Within rVV10, triclinic C18H10F6 in P-1 (pressurized to 4 GPa) is found to have a calculated band gap of 0.88 eV.

trigonal RuIrCo in P3m1 (pressurized to 12 GPa) was studied in PBEsol, where its calculated band gap equals 0.00 eV.

V2TiZr2N5 in R3m (-0.75% uniaxial strain along [0001]) was studied in SG4, where its calculated band gap equals 0.00 eV.

monoclinic SnSeTe in C2/m ((100) biaxial strain, ε_∥ = +1%, ε_⊥ = 0) was studied in LDA, where its calculated band gap equals 0.00 eV.

When unstrained Ti (P63/mmc) is measured, the band gap is 0 eV (a metal, no gap). Within PBEsol+DMFT, omega-titanium (uniaxial strain ∥ [0001]: -0.5%) is found to have a calculated band gap of 0.00 eV.

Hf2SnSSe5 in P3m1 (+1% biaxial strain in the (0001) plane) was studied in r2SCAN+D3(BJ), where its calculated band gap equals 0.83 eV.

PbH4 in C2/c was studied in GW (G0W0@r2SCAN), where its calculated band gap equals 6.85 eV.

Within HSE06, FeBiO in R-3m is found to have a calculated band gap of 0.00 eV.

Within PBEsol, monoclinic ordered La4WTe2Se0.5S0.5 in C2/m (with the lattice vectors of La8Sb2Te4SeS) is found to have a calculated band gap of 0.00 eV.

Within HSE06, trigonal Ba3Nb2TiO9 in P-3m1 is found to have a calculated band gap of 0.00 eV.

In the lab, unstrained HgO (montroydite, Pnma) shows a band gap of 1.9 eV. Within vdW-DF-C09, cinnabar-type mercury(II) oxide (+1.5% biaxial strain parallel to (10-10)) is found to have a calculated band gap of 0.51 eV.

Within HSE06, tetragonal MgPd5AlGa in I4mm is found to have a calculated band gap of 0.00 eV.

C14 Laves phase TiCr2 was studied in HSE06, where its calculated band gap equals 0.00 eV.

Experimentally, Nb4GaS8 (cubic lacunar spinel, F-43m) at ambient pressure has a band gap of 0.13 eV (single crystal, 300 K, infrared reflectivity). Nb4GaS8 in F-43m (at 4 GPa) was studied in PBEsol, where its calculated band gap equals 0.00 eV.

Within HSE06, tetragonal Sr2SiPtO6 in I4/m is found to have a calculated band gap of 1.96 eV.

Within PBEsol, tetragonal ordered AlAs0.75Sb0.25 in P-4m2 is found to have a calculated band gap of 0.94 eV.

Within r2SCAN, tetragonal PbMoF6 in I4/m is found to have a calculated band gap of 0.00 eV.

Within LDA, Ga2Al2NP3 in Cm (+2% biaxial strain in the (100) plane, other dimensions held) is found to have a calculated band gap of 0.37 eV.

Within PBEsol+DMFT, cubic MnAu2Ga in Fm-3m (with the lattice vectors of MnRh2Ga) is found to have a calculated band gap of 0.00 eV.

Within rVV10, monoclinic Ru4Co2NiAl7 in C2/m is found to have a calculated band gap of 0.00 eV.

Within LDA, NaBrF2 in R-3m (at 15 GPa) is found to have a calculated band gap of 0.19 eV.

Within HISS, tetragonal Pd5Ag2Te in I4mm is found to have a calculated band gap of 0.00 eV.

Within LDA, rhombohedral ordered ZnGa1.5Al0.5O4 in R-3m is found to have a calculated band gap of 2.85 eV.

Within DD-PBE0, monoclinic C6H6N2OS2 in P21 (pressurized to 1 GPa) is found to have a calculated band gap of 3.60 eV.